Formula; Symmetry; System; Method; Remark; Result; observed
magnesium zinc selenide (MgZnSe2); No. 160; biaxially strained by +2.4% in the (10-10) plane, cell otherwise fixed; DFT (PBEsol); -; average electron effective mass 0.12 m₀; -
Y2Pt6Al intermetallic; No. 12; -; MACE-MPA-0 (machine-learned potential); -; E_f -1.08 eV/atom; -
NiPd2Fe intermetallic; No. 123; ε_biax = +2% in the (001) plane; DFT (PBEsol); -; perpendicular strain ε⊥ along the (001) normal -2.536 %; -
Ni4Co2AuIn3 intermetallic; No. 6; ε_biax = -0.75% in the (001) plane; HSE06 hybrid DFT; doubtful; "E(ε) − E(0) 0.896 meV/atom; half-trace of the in-plane stress tensor (compression negative) -1.229 GPa"; -
palladium iron telluride (PdFe2Te4); No. 12; parallel spin alignment; DFT (PBEsol); -; "largest on-site spin moment 1.102 Bohr magnetons; density of states within about 0.4 eV of the Fermi energy 0.827 states/eV per atom; spin polarisation in the vicinity of the Fermi level -25.69 %"; -
URhGa5 intermetallic; No. 123; -; r2SCAN meta-GGA; -; E_f -0.48 eV/atom; -
hafnium titanium molybdenum silicide (HfTi4MoSi4); No. 83; -; OFR2; -; density of states within about 0.2 eV of the Fermi energy 0.470 states/eV per atom; -
Ta3Si5C8; P3m1; -; PET-OMat-S (machine-learned potential); -; B0 193 GPa; -
Zr3Fe2Cu intermetallic; No. 123; -; TM; -; density of states within about 0.2 eV of the Fermi energy 0.634 states/eV per atom; -
27H-SiC; No. 156; uniaxially strained by +1% along [11-20]; MACE-MPA-0 (machine-learned potential); -; mean atomic volume 10.6 A^3/atom; unstrained SiC (R3m): volume = 10.35 Å³/atom (diffraction)
RuAsSe; No. 4; ε_biax = +3% in the (001) plane; r2SCAN-L; -; mean atomic volume 18.9 A^3/atom; -
lanthanum palladium platinum silicide (La4PdPt3Si4); No. 1; P1-ordered; r2SCAN meta-GGA; -; calculated band gap Eg 0.00 eV; -
cadmium tin sulfide (CdSnS); No. 156; -; r2SCAN meta-GGA; -; E_f -0.21 eV/atom; -
W6PtRh; P4/mmm; +1% uniaxial strain along [001]; r2SCAN meta-GGA; -; "cell length a 3.946 Å; lattice parameter c 8.001 Å; theoretical density 18.68 g/cm^3; mean nearest-neighbour (NN) spacing 2.790 Å; minimum distance from W to its nearest neighbors 2.790 Å; longest W–X distance (X = first-shell neighbor) 2.818 Å"; -
α-Ta2C; -; ε_biax = -4.5% in the (10-10) plane; r2SCAN meta-GGA; -; mean atomic volume 13.1 A^3/atom; unstrained Ta2C (P-3m1): volume = 13.77 Å³/atom (293 K, diffraction)
lead tin sulfide (PbSnS3); No. 63; -; r2SCAN meta-GGA; -; "speed of sound (shear waves, polycrystal) 2.079 km/s; Debye characteristic temperature from elastic data 239.2 K"; -
iron nickel selenide (FeNi2Se4); No. 12; uud spin arrangement; DFT-LDA; -; calculated band gap Eg 0.00 eV; FeNi2Se4 (C2/m): band gap = 0 eV (metallic, no gap)
Cs6BiSbSe6; No. 160; -; HSE06 hybrid DFT; -; average electron effective mass 0.61 m₀; -
Li2Ge2S3; C2/m; on the lattice of Li2Ge2Se3; HSE06 hybrid DFT; -; "calculated minimum direct energy gap 1.631 eV; median photon energy of the optical transitions 4.485 eV"; -
MgVO3; Cmcm; -; HSE06 hybrid DFT; doubtful; hole conductivity effective mass (directional harmonic mean) 5.862 m₀; -
IrAg7 intermetallic; No. 225; at 6 gigapascals; r2SCAN meta-GGA; -; density of states within about 0.2 eV of the Fermi energy 0.363 states/eV per atom; -
Ge2H2Cl4; No. 14; -; HSE06 hybrid DFT; -; calculated band gap Eg 5.36 eV; -
gold germanide (Au5Ge); No. 12; -; r2SCAN meta-GGA; -; density of states within about 0.2 eV of the Fermi energy 0.254 states/eV per atom; -
gallium selenide (Ga2Se3); No. 169; using the Ga2S3 cell parameters; DFT (PBEsol); -; hole conductivity effective mass (directional harmonic mean) 0.293 m₀; -
sodium beryllium arsenide (NaBeAs); No. 194; ε_biax = +1% in the (10-10) plane; DFT (PBEsol); -; "E(ε) − E(0) 0.939 meV/atom; half-trace of the in-plane stress tensor (compression negative) 1.058 GPa"; -
tantalum niobium oxide (TaNbO5); No. 129; -; DFT (PBEsol); -; B0 119 GPa; -
WTa2Al8; C2/m; -1% uniaxial strain along [001]; OFR2; -; calculated band gap Eg 0.00 eV; -
Ca2NiCd3Ga4; P-4m2; -; DFT (PBEsol); without LO-TO splitting; highest phonon wavenumber at q = 0 (without LO–TO splitting) 216 cm^-1; -
Pb2SnSTeSe; No. 8; -; r2SCAN meta-GGA; -; E_f -0.51 eV/atom; -
Mo6Al7 intermetallic; No. 166; uniaxially strained by +1% along [0001]; EAM (force field); doubtful: it relaxed to a cell whose proportions differ from the given one's by over 8%; "E(ε) − E(0) 1.046 meV/atom; applied uniaxial stress (σ > 0 for tension) 2.082 GPa"; -
ScZr4TiSi4; P4/m; -; HSE06 hybrid DFT; -; "density of states within about 0.2 eV of the Fermi energy 0.643 states/eV per atom; G_VRH 76.63 GPa; E_VRH 194.3 GPa; C11 228.0 GPa; C12 111.4 GPa; C13 87.95 GPa"; -
TaTiVMo5 intermetallic; No. 107; -; r2SCAN meta-GGA; -; density of states within about 0.2 eV of the Fermi energy 0.682 states/eV per atom; -